Calculated properties

Zr2GeSiS2 [P-4m2] | PET-OMat-S (machine-learned potential) | atomic volume 17.5 A^3/atom
Ba2HfO4 [I4/mmm], under 4 GPa pressure | MACE-MPA-0 (machine-learned potential) | atomic volume 16.6 A^3/atom
Sn3Ge3N8 [R3], +1.6% biaxial strain in the (0001) plane, other dimensions held | GGA-PBE | strain energy 5.768 meV/atom | average in-plane normal stress (+ tensile, − compressive) 4.487 GPa
Ta2O5 [Pmm2] | GGA-PBEsol | atomic volume 12.4 A^3/atom [expt.: Ta2O5 (Pmmm): volume = 12.73 Å³/atom (diffraction)]
ordered W0.5Mo0.5S2 [P-6m2], (0001) biaxial strain, ε = -2% | PBE+D3(BJ) | lattice strain perpendicular to the (0001) planes 0.671 %
SrNi2Si2O8 [P-3m1] | r²SCAN | maximum site-projected spin moment 2.020 Bohr magnetons
TiPt3Se8 [C2/m], (100) biaxial strain, ε = -1.2% | rev-vdW-DF2 | average DOS within approximately ±0.4 eV of the Fermi level 0.347 states/eV per atom | strain energy 2.538 meV/atom | average in-plane normal stress (+ tensile, − compressive) -1.602 GPa
β-TeO3, (0001) biaxial strain, ε = -3% | GW (G0W0 from PBE) | theoretical minimum vertical band gap 2.862 eV
SnSi2O6 [C222], under 4 GPa pressure | BLYP | theoretical minimum vertical band gap 2.976 eV
ordered Rb0.5Na0.5HO [Pm], -2% axial strain in the [001] direction | SevenNet-0 (machine-learned potential) | atomic volume 17.0 A^3/atom
ScSbGe2Te2 [P4mm] | GGA-PBEsol | average DOS within approximately ±0.2 eV of the Fermi level 0.483 states/eV per atom
AgInS2 [P3m1] | PET-OMat-S (machine-learned potential) | E_form -0.36 eV atom⁻¹
Nb2O5 [Cmmm], +2.4% axial strain in the [100] direction | GGA-PBE | strain energy 5.385 meV/atom | axial stress under uniaxial loading (tensile positive) 5.120 GPa
AlB3N3P [Pmm2] | PET-OMat-S+D3(BJ) (machine-learned potential) | E_form -0.59 eV atom⁻¹
FeCoPtNi [Pmmm] | MACE-MPA-0 (machine-learned potential) | shear modulus (VRH average) 101.9 GPa | E_VRH 262.6 GPa
LiPb2ReO6 [Fm-3m] | HSE06@PBE | theoretical energy band gap 2.81 eV